DFT results

Compound, Space group, Case, Method, Remark, Result, measured
platinum monogermanide, C2/m, under 2 GPa pressure, PET-MAD-S 1.6 (machine-learned potential), -, volume per atom 17.6 Å³ per atom, PtGe (Pnma) at ambient pressure: volume = 16.14 Å³/atom (diffraction)
Al2Ag2Se3Te, C2, -3% biaxial strain parallel to (001), r2SCAN meta-GGA, without LO-TO splitting, highest Γ-point phonon frequency 368 cm⁻¹, -
AlWS4, C2/m, -, r2SCAN+SOC, -, E_f -0.79 eV per atom, -
SnGe3, R-3m, -, MACE-MPA-0 (machine-learned potential), -, E_f 0.04 eV per atom, -
SiSn, Imm2, -3% [001] uniaxial strain, SCAN+rVV10, doubtful: the gap is so narrow that the bands may be crossed or inverted, calculated band gap 0.02 eV, -
layered RhLiO2, R-3m, -, ωB97X, -, calculated minimum direct band gap 8.812 eV, -
ScK2RbCl6, R-3, -, DFT (PBEsol), -, Voigt–Reuss–Hill shear modulus 6.53 GPa; Hill Young's modulus E_H 17.30 GPa; elastic modulus C11 29.48 GPa; elastic modulus C12 14.99 GPa; elastic modulus C13 10.36 GPa; elastic modulus C33 21.18 GPa, -
WSTe, R3m, "(0001) in-plane biaxial strain of +2%, no out-of-plane cell relaxation", DFT-LDA, doubtful: the gap is so narrow that the bands may be crossed or inverted, calculated band gap 0.14 eV, -